First-principles data

compound  symmetry  case  method  remark  formation energy from the elements [eV/atom]  expt.
ZrHfPb$_{2}$O$_{6}$  P4mm  1 + 1 superlattice  WC  doubtful: it includes the strain energy of another functional's geometry  -2.72  -
Bi2ScAlO6  R3  1 + 1 superlattice  SevenNet-0 (machine-learned potential)  -  -2.26  -
Cd$_{2}$ZnMgTe$_{4}$  P$\bar{4}$m2  2 + 2 superlattice  DFT-PBEsol  -  -0.48  -
Ga2Al2Se3S3  P1  1 + 1 superlattice  PET-OMat-S (machine-learned potential)  -  -0.78  -
Ni$_{6}$MoCr  Pmm2  1 + 1 superlattice  DFT-r2SCAN  doubtful: it includes the strain energy of another functional's geometry  0.00  -
aluminium monoxycarbide  R3m  -  DFT-PBEsol  -  -1.08  -
MoWO6  Pmm2  3 + 3 superlattice  DFT-PBE  -  -2.04  -
fluorite-type nickel disilicide  -  -  DFT-r2SCAN  doubtful: it includes the strain energy of another functional's geometry  -0.34  formation enthalpy = -20.85 kcal/mol (298 K)
HCdOCl  P6$_{3}$mc  -  SevenNet-l3i5 (machine-learned potential)  -  -1.10  formation enthalpy = -498 kJ/mol (powder, 298 K, observed value from the National Bureau of Standards thermochemical tables)
Pd2BiAsBr2  P21  -  PW91  doubtful: it includes the strain energy of another functional's geometry  -0.24  -
Sn$_{3}$Mg$_{3}$S$_{4}$Se$_{2}$  P2/c  2 + 2 superlattice  MACE-MPA-0 (machine-learned potential)  -  -0.83  -
palladium dichloride  C2/c  -  PBE+rVV10L  doubtful: it includes the strain energy of another functional's geometry  -0.53  PdCl2 (phase not stated): formation enthalpy = -40.5 kcal/mol (298 K)
stannite copper manganese tin sulfide  I$\bar{4}$2m  -  DFT-PBE  -  -0.41  -
InSc$_{2}$N$_{3}$  P3m1  -  DFT-PBE  -  -1.10  -
Hf$_{2}$CN  P$\bar{6}$m2  -  DFT (LDA)  doubtful: it includes the strain energy of another functional's geometry  -1.45  -
CeYCu4Si2Ge2  P4mm  1 + 1 superlattice  DFT-PBEsol  -  -0.59  -
Al$_{2}$KCsF$_{8}$  P$\bar{4}$m2  2 + 2 superlattice  DFT-r2SCAN  -  -3.53  -
La$_{2}$SbF$_{2}$Cl  P4mm  -  SevenNet-0 (machine-learned potential)  doubtful: it relaxed to a cell whose proportions differ from the given one's by over 8%  -2.70  -
SnPbTeSe  P4/mmm  -  DFT-r2SCAN  -  -0.44  -
CuNi  P$\bar{3}$m1  -  MACE-MPA-0 (machine-learned potential)  -  0.02  -
MoZr$_{2}$HfC$_{2}$N$_{2}$  Pm  2 + 2 superlattice  MACE-MPA-0 (machine-learned potential)  -  -0.72  -
PtPdGe$_{2}$  Pmc2$_{1}$  1 + 1 superlattice  MS2  doubtful: it includes the strain energy of another functional's geometry  -0.50  -
In2AlGaO6  R3  -  DFT-PBE  -  -1.94  -
WHfN$_{2}$  P$\bar{3}$m1  -  DFT-PBE  -  -0.77  -